When OsTe2 (No. 162) (temperature: 300) is calculated with Boltzmann equation in PET-MAD, on a structure that the potential relaxed and DFT didn't, the average phonon thermal conductivity at 300 K from Boltzmann transport with an ML potential is 7.57 W/(m·K), the κ_L along the highest-κ_L direction (BTE, MLIP, 300 K) is 9.16 W/(m·K), the lowest directional lattice thermal conductivity at 300 K from the Boltzmann transport equation with a machine-learning interatomic potential is 6.77 W/(m·K), the κ_ph anisotropy ratio (max/min, 300 K, MLFF + BTE) is 1.35, the MLIP-BTE average κ_lat at 300 K with no isotope scattering is 7.84 W/(m·K) and the mean relative phonon linewidth at 300 K (BTE, machine-learning potential) is 0.49 %. We ran Boltzmann equation in PET-MAD, on a structure that the potential relaxed and DFT didn't on LaAlTeO6 (No. 149) (temperature: 300) and found that its average phonon thermal conductivity at 300 K from Boltzmann transport with an ML potential is 8.46 W/(m·K), its κ_L along the highest-κ_L direction (BTE, MLIP, 300 K) is 8.69 W/(m·K), its lowest directional lattice thermal conductivity at 300 K from the Boltzmann transport equation with a machine-learning interatomic potential is 8.00 W/(m·K), its κ_ph anisotropy ratio (max/min, 300 K, MLFF + BTE) is 1.09, its MLIP-BTE average κ_lat at 300 K with no isotope scattering is 8.51 W/(m·K) and its mean relative phonon linewidth at 300 K (BTE, machine-learning potential) is 1.14 %. We ran Boltzmann equation in PET-MAD, on a structure that the potential relaxed and DFT didn't on IrPS (No. 198) (temperature: 300) and found that its average phonon thermal conductivity at 300 K from Boltzmann transport with an ML potential is 53.28 W/(m·K), its κ_L along the highest-κ_L direction (BTE, MLIP, 300 K) is 53.28 W/(m·K), its lowest directional lattice thermal conductivity at 300 K from the Boltzmann transport equation with a machine-learning interatomic potential is 53.28 W/(m·K), its κ_ph anisotropy ratio (max/min, 300 K, MLFF + BTE) is 1.00, its MLIP-BTE average κ_lat at 300 K with no isotope scattering is 54.11 W/(m·K) and its mean relative phonon linewidth at 300 K (BTE, machine-learning potential) is 0.26 %. We ran Boltzmann equation in PET-MAD, on a structure that the potential relaxed and DFT didn't on Sr8Ag3Ga7Ge36 (No. 146) (temperature: 300) and found that its average phonon thermal conductivity at 300 K from Boltzmann transport with an ML potential is 0.38 W/(m·K), its κ_L along the highest-κ_L direction (BTE, MLIP, 300 K) is 0.39 W/(m·K), its lowest directional lattice thermal conductivity at 300 K from the Boltzmann transport equation with a machine-learning interatomic potential is 0.38 W/(m·K), its κ_ph anisotropy ratio (max/min, 300 K, MLFF + BTE) is 1.01, its MLIP-BTE average κ_lat at 300 K with no isotope scattering is 0.39 W/(m·K) and its mean relative phonon linewidth at 300 K (BTE, machine-learning potential) is 5.27 %. We ran Boltzmann equation in PET-MAD, on a structure that the potential relaxed and DFT didn't on MgCl2 (No. 227) (temperature: 300, grain: 20) and found that its average phonon thermal conductivity at 300 K from Boltzmann transport with an ML potential is 4.00 W/(m·K), its κ_L along the highest-κ_L direction (BTE, MLIP, 300 K) is 4.00 W/(m·K), its lowest directional lattice thermal conductivity at 300 K from the Boltzmann transport equation with a machine-learning interatomic potential is 4.00 W/(m·K), its κ_ph anisotropy ratio (max/min, 300 K, MLFF + BTE) is 1.00, its MLIP-BTE average κ_lat at 300 K with no isotope scattering is 4.06 W/(m·K) and its mean relative phonon linewidth at 300 K (BTE, machine-learning potential) is 2.22 %. When MgIn2GeN4 (No. 121) (temperature: 300, grain: 20) is calculated with Boltzmann equation in PET-MAD, on a structure that the potential relaxed and DFT didn't, the average phonon thermal conductivity at 300 K from Boltzmann transport with an ML potential is 58.26 W/(m·K), the κ_L along the highest-κ_L direction (BTE, MLIP, 300 K) is 60.43 W/(m·K), the lowest directional lattice thermal conductivity at 300 K from the Boltzmann transport equation with a machine-learning interatomic potential is 53.91 W/(m·K), the κ_ph anisotropy ratio (max/min, 300 K, MLFF + BTE) is 1.12, the MLIP-BTE average κ_lat at 300 K with no isotope scattering is 60.60 W/(m·K) and the mean relative phonon linewidth at 300 K (BTE, machine-learning potential) is 0.40 %. We ran Boltzmann equation in PET-MAD, on a structure that the potential relaxed and DFT didn't on Be2Si2As3P (No. 25) (temperature: 300) and found that its average phonon thermal conductivity at 300 K from Boltzmann transport with an ML potential is 101.45 W/(m·K), its κ_L along the highest-κ_L direction (BTE, MLIP, 300 K) is 118.95 W/(m·K), its lowest directional lattice thermal conductivity at 300 K from the Boltzmann transport equation with a machine-learning interatomic potential is 68.31 W/(m·K), its κ_ph anisotropy ratio (max/min, 300 K, MLFF + BTE) is 1.74, its MLIP-BTE average κ_lat at 300 K with no isotope scattering is 102.35 W/(m·K) and its mean relative phonon linewidth at 300 K (BTE, machine-learning potential) is 0.27 %. When AgCu3O2 (No. 64) (temperature: 300) is calculated with Boltzmann equation in PET-MAD, on a structure that the potential relaxed and DFT didn't, the average phonon thermal conductivity at 300 K from Boltzmann transport with an ML potential is 1.46 W/(m·K), the κ_L along the highest-κ_L direction (BTE, MLIP, 300 K) is 1.74 W/(m·K), the lowest directional lattice thermal conductivity at 300 K from the Boltzmann transport equation with a machine-learning interatomic potential is 1.29 W/(m·K), the κ_ph anisotropy ratio (max/min, 300 K, MLFF + BTE) is 1.35, the MLIP-BTE average κ_lat at 300 K with no isotope scattering is 1.46 W/(m·K) and the mean relative phonon linewidth at 300 K (BTE, machine-learning potential) is 6.17 %. When TiTa3O6 (No. 148) (temperature: 300) is calculated with Boltzmann equation in PET-MAD, on a structure that the potential relaxed and DFT didn't, the average phonon thermal conductivity at 300 K from Boltzmann transport with an ML potential is 6.03 W/(m·K), the κ_L along the highest-κ_L direction (BTE, MLIP, 300 K) is 7.08 W/(m·K), the lowest directional lattice thermal conductivity at 300 K from the Boltzmann transport equation with a machine-learning interatomic potential is 5.51 W/(m·K), the κ_ph anisotropy ratio (max/min, 300 K, MLFF + BTE) is 1.28, the MLIP-BTE average κ_lat at 300 K with no isotope scattering is 6.03 W/(m·K) and the mean relative phonon linewidth at 300 K (BTE, machine-learning potential) is 1.71 %. When PbCu2O2 (No. 15) (temperature: 300) is calculated with Boltzmann equation in PET-MAD, on a structure that the potential relaxed and DFT didn't, the average phonon thermal conductivity at 300 K from Boltzmann transport with an ML potential is 3.06 W/(m·K), the κ_L along the highest-κ_L direction (BTE, MLIP, 300 K) is 3.67 W/(m·K), the lowest directional lattice thermal conductivity at 300 K from the Boltzmann transport equation with a machine-learning interatomic potential is 2.60 W/(m·K), the κ_ph anisotropy ratio (max/min, 300 K, MLFF + BTE) is 1.41, the MLIP-BTE average κ_lat at 300 K with no isotope scattering is 3.08 W/(m·K) and the mean relative phonon linewidth at 300 K (BTE, machine-learning potential) is 2.03 %. When ordered PtTe0.5S0.5 (No. 94) (temperature: 300) is calculated with Boltzmann equation in PET-MAD, on a structure that the potential relaxed and DFT didn't, the average phonon thermal conductivity at 300 K from Boltzmann transport with an ML potential is 1.39 W/(m·K), the MLIP-BTE average κ_lat at 300 K with no isotope scattering is 1.40 W/(m·K), the mean relative phonon linewidth at 300 K (BTE, machine-learning potential) is 1.21 %, the coherence fraction κ_C/κ_L at 300 K (MLIP, BTE) is 15.33 %, the relative contribution of four-phonon processes to the scattering of heat-carrying modes at 300 K, from the Boltzmann transport equation with a machine-learned potential is 5.6 % and the phonon mean free path at 50% cumulative lattice thermal conductivity at 300 K (BTE, machine-learning potential) is 29.6 nm. When Ag2PdPtS4 (No. 12) (temperature: 300) is calculated with Boltzmann equation in PET-MAD, on a structure that the potential relaxed and DFT didn't, the average phonon thermal conductivity at 300 K from Boltzmann transport with an ML potential is 6.71 W/(m·K), the κ_L along the highest-κ_L direction (BTE, MLIP, 300 K) is 9.73 W/(m·K), the lowest directional lattice thermal conductivity at 300 K from the Boltzmann transport equation with a machine-learning interatomic potential is 2.60 W/(m·K), the κ_ph anisotropy ratio (max/min, 300 K, MLFF + BTE) is 3.74, the MLIP-BTE average κ_lat at 300 K with no isotope scattering is 6.85 W/(m·K) and the mean relative phonon linewidth at 300 K (BTE, machine-learning potential) is 2.18 %. We ran Boltzmann equation in PET-MAD, on a structure that the potential relaxed and DFT didn't on PtGa2O5 (C2/m) (temperature: 300) and found that its average phonon thermal conductivity at 300 K from Boltzmann transport with an ML potential is 14.90 W/(m·K), its κ_L along the highest-κ_L direction (BTE, MLIP, 300 K) is 28.57 W/(m·K), its lowest directional lattice thermal conductivity at 300 K from the Boltzmann transport equation with a machine-learning interatomic potential is 5.71 W/(m·K), its κ_ph anisotropy ratio (max/min, 300 K, MLFF + BTE) is 5.00, its MLIP-BTE average κ_lat at 300 K with no isotope scattering is 15.02 W/(m·K) and its mean relative phonon linewidth at 300 K (BTE, machine-learning potential) is 1.19 %. We ran Boltzmann equation in PET-MAD, on a structure that the potential relaxed and DFT didn't on MgGa2GeP4 (No. 121) (temperature: 300) and found that its average phonon thermal conductivity at 300 K from Boltzmann transport with an ML potential is 30.39 W/(m·K), its κ_L along the highest-κ_L direction (BTE, MLIP, 300 K) is 30.69 W/(m·K), its lowest directional lattice thermal conductivity at 300 K from the Boltzmann transport equation with a machine-learning interatomic potential is 29.79 W/(m·K), its κ_ph anisotropy ratio (max/min, 300 K, MLFF + BTE) is 1.03, its MLIP-BTE average κ_lat at 300 K with no isotope scattering is 31.75 W/(m·K) and its mean relative phonon linewidth at 300 K (BTE, machine-learning potential) is 0.77 %. When Mg2Pt3O8 (No. 12) (temperature: 300) is calculated with Boltzmann equation in PET-MAD, on a structure that the potential relaxed and DFT didn't, the average phonon thermal conductivity at 300 K from Boltzmann transport with an ML potential is 25.76 W/(m·K), the κ_L along the highest-κ_L direction (BTE, MLIP, 300 K) is 37.50 W/(m·K), the lowest directional lattice thermal conductivity at 300 K from the Boltzmann transport equation with a machine-learning interatomic potential is 9.66 W/(m·K), the κ_ph anisotropy ratio (max/min, 300 K, MLFF + BTE) is 3.88, the MLIP-BTE average κ_lat at 300 K with no isotope scattering is 26.00 W/(m·K) and the mean relative phonon linewidth at 300 K (BTE, machine-learning potential) is 1.14 %. When RaCd2Sb2 (No. 62) (temperature: 300) is calculated with Boltzmann equation in PET-MAD, on a structure that the potential relaxed and DFT didn't, the average phonon thermal conductivity at 300 K from Boltzmann transport with an ML potential is 0.63 W/(m·K), the κ_L along the highest-κ_L direction (BTE, MLIP, 300 K) is 0.84 W/(m·K), the lowest directional lattice thermal conductivity at 300 K from the Boltzmann transport equation with a machine-learning interatomic potential is 0.53 W/(m·K), the κ_ph anisotropy ratio (max/min, 300 K, MLFF + BTE) is 1.59, the MLIP-BTE average κ_lat at 300 K with no isotope scattering is 0.63 W/(m·K) and the mean relative phonon linewidth at 300 K (BTE, machine-learning potential) is 3.76 %. When Tl2Cu2Mo9Se11 (No. 15) (temperature: 300) is calculated with Boltzmann equation in PET-MAD, on a structure that the potential relaxed and DFT didn't, the average phonon thermal conductivity at 300 K from Boltzmann transport with an ML potential is 0.81 W/(m·K), the κ_L along the highest-κ_L direction (BTE, MLIP, 300 K) is 0.97 W/(m·K), the lowest directional lattice thermal conductivity at 300 K from the Boltzmann transport equation with a machine-learning interatomic potential is 0.69 W/(m·K), the κ_ph anisotropy ratio (max/min, 300 K, MLFF + BTE) is 1.42, the MLIP-BTE average κ_lat at 300 K with no isotope scattering is 0.82 W/(m·K) and the mean relative phonon linewidth at 300 K (BTE, machine-learning potential) is 2.03 %. When Mg2ZnF6 (No. 136) (temperature: 300) is calculated with Boltzmann equation in PET-MAD, on a structure that the potential relaxed and DFT didn't, the average phonon thermal conductivity at 300 K from Boltzmann transport with an ML potential is 9.00 W/(m·K), the κ_L along the highest-κ_L direction (BTE, MLIP, 300 K) is 10.41 W/(m·K), the lowest directional lattice thermal conductivity at 300 K from the Boltzmann transport equation with a machine-learning interatomic potential is 8.30 W/(m·K), the κ_ph anisotropy ratio (max/min, 300 K, MLFF + BTE) is 1.25, the MLIP-BTE average κ_lat at 300 K with no isotope scattering is 9.12 W/(m·K) and the mean relative phonon linewidth at 300 K (BTE, machine-learning potential) is 1.89 %. We ran Boltzmann equation in PET-MAD, on a structure that the potential relaxed and DFT didn't on InBr3 (No. 166) (temperature: 300) and found that its average phonon thermal conductivity at 300 K from Boltzmann transport with an ML potential is 0.65 W/(m·K), its κ_L along the highest-κ_L direction (BTE, MLIP, 300 K) is 0.78 W/(m·K), its lowest directional lattice thermal conductivity at 300 K from the Boltzmann transport equation with a machine-learning interatomic potential is 0.40 W/(m·K), its κ_ph anisotropy ratio (max/min, 300 K, MLFF + BTE) is 1.98, its MLIP-BTE average κ_lat at 300 K with no isotope scattering is 0.65 W/(m·K) and its mean relative phonon linewidth at 300 K (BTE, machine-learning potential) is 3.83 %. We ran Boltzmann equation in PET-MAD, on a structure that the potential relaxed and DFT didn't on Sc2TeO6 (P42/mnm) (temperature: 300) and found that its average phonon thermal conductivity at 300 K from Boltzmann transport with an ML potential is 17.72 W/(m·K), its κ_L along the highest-κ_L direction (BTE, MLIP, 300 K) is 17.92 W/(m·K), its lowest directional lattice thermal conductivity at 300 K from the Boltzmann transport equation with a machine-learning interatomic potential is 17.31 W/(m·K), its κ_ph anisotropy ratio (max/min, 300 K, MLFF + BTE) is 1.04, its MLIP-BTE average κ_lat at 300 K with no isotope scattering is 17.94 W/(m·K) and its mean relative phonon linewidth at 300 K (BTE, machine-learning potential) is 1.19 %. When chalcopyrite AgGaSe2 (temperature: 300) is calculated with Boltzmann equation in PET-MAD, on a structure that the potential relaxed and DFT didn't, the average phonon thermal conductivity at 300 K from Boltzmann transport with an ML potential is 0.91 W/(m·K), the κ_L along the highest-κ_L direction (BTE, MLIP, 300 K) is 0.94 W/(m·K), the lowest directional lattice thermal conductivity at 300 K from the Boltzmann transport equation with a machine-learning interatomic potential is 0.83 W/(m·K), the κ_ph anisotropy ratio (max/min, 300 K, MLFF + BTE) is 1.13, the MLIP-BTE average κ_lat at 300 K with no isotope scattering is 0.91 W/(m·K) and the mean relative phonon linewidth at 300 K (BTE, machine-learning potential) is 4.36 %. Experiment gives it a thermal conductivity of 1.1 W/(m K) (295 K, earlier value). We ran Boltzmann equation in PET-MAD, on a structure that the potential relaxed and DFT didn't on Ba3SiO2N2 (No. 62) (temperature: 300) and found that its average phonon thermal conductivity at 300 K from Boltzmann transport with an ML potential is 0.87 W/(m·K), its κ_L along the highest-κ_L direction (BTE, MLIP, 300 K) is 1.06 W/(m·K), its lowest directional lattice thermal conductivity at 300 K from the Boltzmann transport equation with a machine-learning interatomic potential is 0.75 W/(m·K), its κ_ph anisotropy ratio (max/min, 300 K, MLFF + BTE) is 1.42, its MLIP-BTE average κ_lat at 300 K with no isotope scattering is 0.87 W/(m·K) and its mean relative phonon linewidth at 300 K (BTE, machine-learning potential) is 5.98 %. When CaPdO2 (C2/m) (temperature: 300) is calculated with Boltzmann equation in PET-MAD, on a structure that the potential relaxed and DFT didn't, the average phonon thermal conductivity at 300 K from Boltzmann transport with an ML potential is 22.09 W/(m·K), the κ_L along the highest-κ_L direction (BTE, MLIP, 300 K) is 37.26 W/(m·K), the lowest directional lattice thermal conductivity at 300 K from the Boltzmann transport equation with a machine-learning interatomic potential is 10.25 W/(m·K), the κ_ph anisotropy ratio (max/min, 300 K, MLFF + BTE) is 3.63, the MLIP-BTE average κ_lat at 300 K with no isotope scattering is 22.89 W/(m·K) and the mean relative phonon linewidth at 300 K (BTE, machine-learning potential) is 1.29 %. We ran Boltzmann equation in PET-MAD, on a structure that the potential relaxed and DFT didn't on CuPd3O4 (Pmna) (temperature: 300) and found that its average phonon thermal conductivity at 300 K from Boltzmann transport with an ML potential is 36.92 W/(m·K), its κ_L along the highest-κ_L direction (BTE, MLIP, 300 K) is 40.79 W/(m·K), its lowest directional lattice thermal conductivity at 300 K from the Boltzmann transport equation with a machine-learning interatomic potential is 31.31 W/(m·K), its κ_ph anisotropy ratio (max/min, 300 K, MLFF + BTE) is 1.30, its MLIP-BTE average κ_lat at 300 K with no isotope scattering is 39.14 W/(m·K) and its mean relative phonon linewidth at 300 K (BTE, machine-learning potential) is 0.69 %. When ZrCoAs (F-43m) (temperature: 300) is calculated with Boltzmann equation in PET-OMAD, on a structure that the potential relaxed and DFT didn't, the average phonon thermal conductivity at 300 K from Boltzmann transport with an ML potential is 17.70 W/(m·K), the κ_L along the highest-κ_L direction (BTE, MLIP, 300 K) is 17.70 W/(m·K), the lowest directional lattice thermal conductivity at 300 K from the Boltzmann transport equation with a machine-learning interatomic potential is 17.70 W/(m·K), the κ_ph anisotropy ratio (max/min, 300 K, MLFF + BTE) is 1.00, the MLIP-BTE average κ_lat at 300 K with no isotope scattering is 18.05 W/(m·K) and the mean relative phonon linewidth at 300 K (BTE, machine-learning potential) is 0.60 %. We ran Boltzmann equation in PET-MAD, on a structure that the potential relaxed and DFT didn't on Hg2CdZnS4 (No. 121) (temperature: 300) and found that its average phonon thermal conductivity at 300 K from Boltzmann transport with an ML potential is 0.85 W/(m·K), its κ_L along the highest-κ_L direction (BTE, MLIP, 300 K) is 0.97 W/(m·K), its lowest directional lattice thermal conductivity at 300 K from the Boltzmann transport equation with a machine-learning interatomic potential is 0.61 W/(m·K), its κ_ph anisotropy ratio (max/min, 300 K, MLFF + BTE) is 1.59, its MLIP-BTE average κ_lat at 300 K with no isotope scattering is 0.86 W/(m·K) and its mean relative phonon linewidth at 300 K (BTE, machine-learning potential) is 5.52 %. We ran Boltzmann equation in PET-MAD, on a structure that the potential relaxed and DFT didn't on rutile GeO2 (P42/mnm) (temperature: 300, grain: 20) and found that its average phonon thermal conductivity at 300 K from Boltzmann transport with an ML potential is 44.53 W/(m·K), its κ_L along the highest-κ_L direction (BTE, MLIP, 300 K) is 58.71 W/(m·K), its lowest directional lattice thermal conductivity at 300 K from the Boltzmann transport equation with a machine-learning interatomic potential is 37.44 W/(m·K), its κ_ph anisotropy ratio (max/min, 300 K, MLFF + BTE) is 1.57, its MLIP-BTE average κ_lat at 300 K with no isotope scattering is 47.00 W/(m·K) and its mean relative phonon linewidth at 300 K (BTE, machine-learning potential) is 0.86 %. When GeO2 (P42/mnm) is measured, the thermal conductivity is 52.9 W/(m K) (film, 1100 nm, along c, 300 K, time-domain thermoreflectance). When LiZrNiIn (No. 216) (temperature: 300) is calculated with Boltzmann equation in PET-MAD, on a structure that the potential relaxed and DFT didn't, the average phonon thermal conductivity at 300 K from Boltzmann transport with an ML potential is 7.17 W/(m·K), the κ_L along the highest-κ_L direction (BTE, MLIP, 300 K) is 7.17 W/(m·K), the lowest directional lattice thermal conductivity at 300 K from the Boltzmann transport equation with a machine-learning interatomic potential is 7.17 W/(m·K), the κ_ph anisotropy ratio (max/min, 300 K, MLFF + BTE) is 1.00, the MLIP-BTE average κ_lat at 300 K with no isotope scattering is 7.56 W/(m·K) and the mean relative phonon linewidth at 300 K (BTE, machine-learning potential) is 0.85 %. When NaGeN (No. 186) (temperature: 300) is calculated with Boltzmann equation in PET-MAD, on a structure that the potential relaxed and DFT didn't, the average phonon thermal conductivity at 300 K from Boltzmann transport with an ML potential is 20.05 W/(m·K), the κ_L along the highest-κ_L direction (BTE, MLIP, 300 K) is 27.85 W/(m·K), the lowest directional lattice thermal conductivity at 300 K from the Boltzmann transport equation with a machine-learning interatomic potential is 4.45 W/(m·K), the κ_ph anisotropy ratio (max/min, 300 K, MLFF + BTE) is 6.26, the MLIP-BTE average κ_lat at 300 K with no isotope scattering is 22.42 W/(m·K) and the mean relative phonon linewidth at 300 K (BTE, machine-learning potential) is 1.08 %. When CsCuF3 (No. 140) (temperature: 300) is calculated with Boltzmann equation in PET-OMat, on a structure that the potential relaxed and DFT didn't (remark: without scattering by spins), the average phonon thermal conductivity at 300 K from Boltzmann transport with an ML potential is 1.52 W/(m·K), the κ_L along the highest-κ_L direction (BTE, MLIP, 300 K) is 2.80 W/(m·K), the lowest directional lattice thermal conductivity at 300 K from the Boltzmann transport equation with a machine-learning interatomic potential is 0.88 W/(m·K), the κ_ph anisotropy ratio (max/min, 300 K, MLFF + BTE) is 3.18, the MLIP-BTE average κ_lat at 300 K with no isotope scattering is 1.52 W/(m·K) and the κ_ph(300 K) along a from Boltzmann transport with a machine-learned force field is 0.88 W/(m·K). We ran Boltzmann equation in PET-MAD, on a structure that the potential relaxed and DFT didn't on 3R-CuRhO2 (temperature: 300) and found that its average phonon thermal conductivity at 300 K from Boltzmann transport with an ML potential is 53.91 W/(m·K), its κ_L along the highest-κ_L direction (BTE, MLIP, 300 K) is 55.21 W/(m·K), its lowest directional lattice thermal conductivity at 300 K from the Boltzmann transport equation with a machine-learning interatomic potential is 53.26 W/(m·K), its κ_ph anisotropy ratio (max/min, 300 K, MLFF + BTE) is 1.04, its MLIP-BTE average κ_lat at 300 K with no isotope scattering is 55.22 W/(m·K) and its mean relative phonon linewidth at 300 K (BTE, machine-learning potential) is 3.08 %. When ordered Sn0.5Ge0.5O2 (No. 65) (temperature: 300) is calculated with Boltzmann equation in PET-MAD, on a structure that the potential relaxed and DFT didn't, the average phonon thermal conductivity at 300 K from Boltzmann transport with an ML potential is 31.73 W/(m·K), the κ_L along the highest-κ_L direction (BTE, MLIP, 300 K) is 36.55 W/(m·K), the lowest directional lattice thermal conductivity at 300 K from the Boltzmann transport equation with a machine-learning interatomic potential is 23.27 W/(m·K), the κ_ph anisotropy ratio (max/min, 300 K, MLFF + BTE) is 1.57, the MLIP-BTE average κ_lat at 300 K with no isotope scattering is 33.04 W/(m·K) and the mean relative phonon linewidth at 300 K (BTE, machine-learning potential) is 1.07 %.